Computed values

We ran HSE06 on LaZn4Ga2 in Cmmm and found that its mean density of states in a window of roughly ±0.2 eV centred on EF is 0.288 states/eV per atom, its Voigt–Reuss–Hill shear modulus is 41.94 GPa, its VRH Young's modulus is 105.5 GPa, its Poisson's ratio (Voigt–Reuss–Hill average) is 0.258, its polycrystalline longitudinal elastic wave velocity vl is 4.308 km/s and its shear sound speed (polycrystalline) is 2.460 km/s.

We ran HSE06 on CoRh6Ni in I4/mmm, no. 139 (using the CoRh6Pt cell parameters) and found that its mean density of states in a window of roughly ±0.4 eV centred on EF is 0.763 states/eV per atom, its spin polarization around the Fermi energy is -21.38 % and its maximum atom-resolved spin moment is 2.517 Bohr magnetons.

When B2SbAs in Cm, no. 8 ([100] axis strained uniaxially by +2%) is calculated with HSE12s, the calculated E_gap is 1.12 eV.

When MgZn3SeTe3 in R3m is calculated with PBEsol, the lowest Γ-point phonon frequency excluding acoustic modes (imaginary reported as negative) is 34.34 cm⁻¹.

When CsGeO6Br in P312, no. 149 is calculated with AM05, the formation energy is -0.64 eV atom⁻¹.

When elpasolite Cs2NaYBr6 (-0.8% (001) biaxial strain) is calculated with BLYP, the elastic strain energy is 0.545 meV per atom and the mean in-plane normal stress in the tension-positive convention is -0.294 GPa.

We ran LDA on KLaSn2O6 in P4/mmm, no. 123 (remark: doubtful: it includes the strain energy of another functional's geometry) and found that its formation energy is -2.48 eV atom⁻¹.

When Sr2SnTe3 in P-3m1 (on the lattice of Ca2SnTe3) is calculated with r2SCAN, the calculated minimum direct band gap is 1.588 eV.

We ran PBEsol on Li6TeO6 in R-3 (remark: doubtful) and found that its calculated density is 3.237 g/cm3, its mean NN distance is 1.930 Å, its unit cell dimension a is 8.094 Å and its unit-cell edge length c is 7.195 Å. In the lab, it shows a = 7.92, c = 6.964 Å (diffraction).

When Ru4CoAu4 in I4/mmm, no. 139 (-1.2% (100) biaxial strain) is calculated with PBEsol, the mean density of states in a window of roughly ±0.2 eV centred on EF is 1.207 states/eV per atom, the spin polarization around the Fermi energy is -28.32 %, the maximum atom-resolved spin moment is 1.913 Bohr magnetons, the elastic strain energy is 4.389 meV per atom and the mean in-plane normal stress in the tension-positive convention is -3.980 GPa.

We ran r2SCAN+SOC on BaIrPb in P4/nmm, no. 129 and found that its V/N is 29.6 Å³/atom.

When Co2Ni2Cu3 in Imm2, no. 44 (at 4 GPa) is calculated with PBEsol, the unit cell dimension a is 2.442 Å, the b-axis length is 3.535 Å, the unit-cell edge length c is 17.15 Å, the calculated density is 9.553 g/cm3, the mean NN distance is 2.435 Å and the minimum distance from Ni to its nearest neighbors is 2.426 Å.

We ran HSE06 on Pd2In3Bi in Fmm2, no. 42 and found that its formation energy is -0.47 eV atom⁻¹.

When TaSi5C6 in P-4m2, no. 115 is calculated with r2SCAN, the formation energy is -0.18 eV atom⁻¹.

When Nb3SnS5Se3 in P3m1 is calculated with HSE06 (remark: doubtful: it includes the strain energy of another functional's geometry), the formation energy is -0.82 eV atom⁻¹.

When Ni2AuSn in F-43m is calculated with PBEsol, the formation energy is 0.01 eV atom⁻¹.

We ran PBEsol on CrWPt6 in P-6m2 and found that its spin polarization around the Fermi energy is 31.02 %, its Voigt–Reuss–Hill shear modulus is 96.94 GPa, its VRH Young's modulus is 261.0 GPa, its elastic stiffness coefficient c11 is 450.4 GPa, its elastic stiffness coefficient c12 is 198.6 GPa and its elastic stiffness coefficient c13 is 205.6 GPa.

We ran rSCAN on AuInSTe in R3m, no. 160 and found that its mean density of states in a window of roughly ±0.2 eV centred on EF is 0.272 states/eV per atom.

We ran PBEsol+DMFT on CoGaGe in P4/nmm and found that its largest lasting magnetic moment of any d shell in the paramagnetic regime is 0.282 Bohr magnetons, its instantaneous d-shell moment (maximum over sites) is 1.375 Bohr magnetons and its mass enhancement m*/m is 1.465.

When La3YLu2O9 in P3m1, no. 156 ([0001] axis strained uniaxially by +1.5%) is calculated with PBEsol, the V/N is 14.5 Å³/atom.

When MnPt3Ni4 in P4/mmm, no. 123 (-1% (001) biaxial strain) is calculated with LDA (remark: not the ground state), the magnetic moment per atom is 0.29 μ_B/atom.

When C14H14N4O6 in P-1, no. 2 (at 3 GPa) is calculated with evGW@r2SCAN, the calculated E_gap is 5.14 eV.

When Zr3Pt2NiSi3 in P3m1, no. 156 (using the Ti3Pt2NiSi3 cell parameters) is calculated with DD-RSH-CAM, the calculated E_gap is 1.21 eV.

We ran HSE06 on a sheet of TiSn3Se8 (uniaxial strain εyy = +1.5%, y in-plane and ⊥ shortest lattice vector) and found that its in-plane lateral strain is -0.292 %.